First-principles data

[r²SCAN] Bi2GeSb2Te7 (space group P-3m1) (remark: doubtful: it includes the strain energy of another functional's geometry): enthalpy of formation = -0.16 eV per atom
[GFN1-xTB (tight binding)] WV4C4 (space group I4/m): G_VRH = 122.1 GPa, polycrystalline Young's modulus (Hill) = 306.8 GPa, C11 = 412.1 GPa, C12 = 105.0 GPa, C13 = 108.8 GPa, C33 = 418.8 GPa
[GAM] PbSnSSe (space group P2/m) (remark: doubtful): effective mass of electrons = 0.19 m_0
[HSE06] Ru2SrSiP (space group I4mm): density of states within about 0.4 eV of the Fermi energy = 0.335 states/eV per atom
[HSE06] NbTiSb (space group I4/mmm): lowest q = 0 optical phonon frequency ν_opt (minus sign if imaginary) = 95.63 cm^-1
[HSE06] PtMnBr6 (space group R-3) (remark: not the ground state): enthalpy of formation = -0.67 eV per atom
[PET-MAD-S 1.6 (machine-learned potential)] NaTe (space group P6_3/mmc): atomic volume = 32.1 Å3/atom
[PET-MAD-S 1.6 (machine-learned potential)] CuSrBa (space group I4mm): enthalpy of formation = 0.06 eV per atom
[optB86b-vdW] MoNbW8 (space group P-1): atomic volume = 16.0 Å3/atom
[HSE06] Mo10TiTa (space group C2/m): density of states within about 0.4 eV of the Fermi energy = 0.379 states/eV per atom, highest phonon frequency at q = 0 for the cell used in the calculation = 294.7 cm^-1
[PBEsol] VYSe4 (space group I4_1/amd): atomic volume = 26.8 Å3/atom
[PBEsol] Y3BiO2S4 (space group Cm): enthalpy of formation = -2.17 eV per atom
[PBEsol] SrRb2O2 (space group P-3m1) (remark: without LO-TO splitting): highest phonon wavenumber at q = 0 (without LO–TO splitting) = 365 cm^-1
[PET-OMat-S (machine-learned potential)] CuPd2Sc3 (space group P4/mmm): G_VRH = 33.11 GPa, polycrystalline Young's modulus (Hill) = 89.46 GPa, C11 = 128.8 GPa, C12 = 88.22 GPa, C13 = 84.78 GPa, C33 = 127.5 GPa
[r²SCAN+rVV10] MnO (space group Cmc21), -2% biaxial strain in the (001) plane: maximum spin magnetic moment on a single atom = 4.022 Bohr magnetons, strain-induced change in total energy = 3.904 meV/atom, ⟨σ_∥⟩ (tension positive) = -2.477 GPa [lab value: unstrained MnO (rocksalt with rhombohedral distortion below the Neel temperature, Fm-3m): ordered moment 4.892 μB (for Mn)]
[SOGGA] HfNi2Ge2 (space group I4/mmm): density of states within about 0.2 eV of the Fermi energy = 0.571 states/eV per atom, unscreened plasma energy averaged over polarisation directions = 5.074 eV, basal-plane Drude plasma energy ħω_p = 4.402 eV, free-carrier plasma energy in the c direction = 6.202 eV, bulk resistivity × MFP, directional mean = 10.50 10⁻¹⁶ Ω m², ρλ perpendicular to the c-axis = 12.81 10⁻¹⁶ Ω m²